crystal, space group, case, measured, method, remark, result
GeZrO4, "P21/m, #11", uniaxially strained by +1% along [010], -, GGA-PBE, -, electron band mass 1.25 m_e
BaMg14Ga, Amm2, -1% biaxial strain in the (010) plane, -, LDA, -, largest Mg–ligand distance in the first coordination shell 3.417 Å; ε_⊥ (normal to the (010) plane) 0.790 %
NiCo2Si3, "P4/mmm, #123", -, -, GGA-PBEsol, -, density ρ 6.833 g/cc; mean nearest-neighbour distance 2.388 Å; lattice parameter along the a axis 2.780 Å; c-axis length 8.199 Å; mean bond length between the Ni site and its 14 nearest neighbours 2.569 Å
Ga2PbGeI2, -, two-dimensional (2D) nanosheet, -, GGA-PBE, -, mean nearest-neighbour distance 2.904 Å; vertical height h between the lowest and highest atoms 8.985 Å; lattice parameter along the a axis 4.111 Å; mean bond length between the Ga site and its 6 nearest neighbours 2.999 Å
Cu2NiSn, Amm2, -, "Cu2NiSn (alloy, Fm-3m): formation enthalpy = -56.39 kJ/mol (298 K, tin solution drop calorimetry)", revTPSS, doubtful: it includes the strain energy of another functional's geometry, formation energy per atom -0.1 eV per atom
TiRuO3, "R3c, #161", -, -, RPBE, doubtful: it includes the strain energy of another functional's geometry, formation energy per atom -1.8 eV per atom
In2PAs, Pmn21, +2.25% shear strain between [010] and [001], -, GGA-PBEsol, -, elastic strain energy 0.990 meV/atom; shear stress component 0.526 GPa
ZrTaSi2, "P21/m, #11", uniaxially strained by -1.6% along [001], -, GGA-PBE, -, density of electronic states g(E) within roughly 0.2 eV on either side of the Fermi level 0.456 states/eV per atom; elastic strain energy 2.371 meV/atom; uniaxial stress σ (positive in tension) -2.984 GPa
Ti2Ni, "Fd-3m, #227", uniaxially strained by +2.4% along [001], unstrained Ti2Ni (Fd-3m): volume = 14.94 Å³/atom (diffraction), GGA-PBEsol, -, mean atomic volume 14 Å³/atom
Ti2TaCo6Al3, Pmm2, +1.5% biaxial strain in the (001) plane, -, optB86b-vdW, -, net magnetic moment μ 0.0 μB per atom
SnSi11, "C2, #5", -, -, GGA-PBE, -, hole effective mass (harmonic mean over directions) 0.209 m_e
NbW2Mo, C2/m, C2/m order with 67% unlike pairs, -, GGA-PBE, doubtful: it includes the strain energy of another functional's geometry, formation energy per atom -0.1 eV per atom
SrCaCu2O4, "P4/mmm, #123", (001) plane strained biaxially by -0.5%, -, MACE-MPA-0 (machine-learned potential), -, elastic strain energy 0.719 meV/atom; direction-averaged in-plane stress σ_ip (positive for tension) -1.808 GPa
NiCuAl6, "P-6m2, #187", -, -, PET-OMat-S (machine-learned potential), -, lowest zone-center optical phonon frequency (negative if imaginary) -105.4 cm^-1
LuIn2Al, "P4/mmm, #123", -, -, GGA-PBEsol, -, bulk modulus K 70 GPa
VNb2N3, "P-3m1, #164", -, -, GGA-PBE, -, density of electronic states g(E) within roughly 0.4 eV on either side of the Fermi level 0.663 states/eV per atom
MgGeZnO3, P3m1, on the lattice of MgCdZnO3, -, GGA-PBEsol, -, lowest zone-center optical phonon frequency (negative if imaginary) -27.58 cm^-1
Sr2CaF6, "Immm, #71", (001) plane strained biaxially by +2.4%, -, GGA-PBEsol, without LO-TO splitting, highest Γ-point phonon frequency 331 cm^-1
CrVO4-type FePO4, -, opposite spins on successive (001) layers, -, r²SCAN, -, calculated band gap E_g 1.4 eV
NbP, "I41md, #109", (100) plane strained biaxially by -4.5%, "unstrained NbP (non-centrosymmetric tetragonal, I41md): a = 3.335, c = 11.379 Å (300 K, powder XRD); unstrained NbP (tetragonal, I41md): density = 6.5 g/cm³ (298 K)", GGA-PBE, -, c-axis length 10.92 Å; density ρ 6.782 g/cc; mean nearest-neighbour distance 2.495 Å; minimum first-shell coordination distance d_min of Nb 2.473 Å; largest Nb–ligand distance in the first coordination shell 2.523 Å; ε_⊥ (normal to the (100) plane) 4.131 %
In3AgSn, "Cm, #8", -, -, GGA-PBEsol, -, formation energy per atom 0.0 eV per atom
SrCaRuTaO6, "F-43m, #216", -, -, PET-OMat-S (machine-learned potential), without LO-TO splitting, highest Γ-point phonon frequency 844 cm^-1
PbMgSSe, "Pm, #6", at p = 4 GPa, -, r2SCAN+rVV10, -, calculated band gap E_g 0.0 eV
Ga3NSe3, "P-62m, #189", at p = 4.5 GPa, -, rVV10, -, calculated band gap E_g 0.0 eV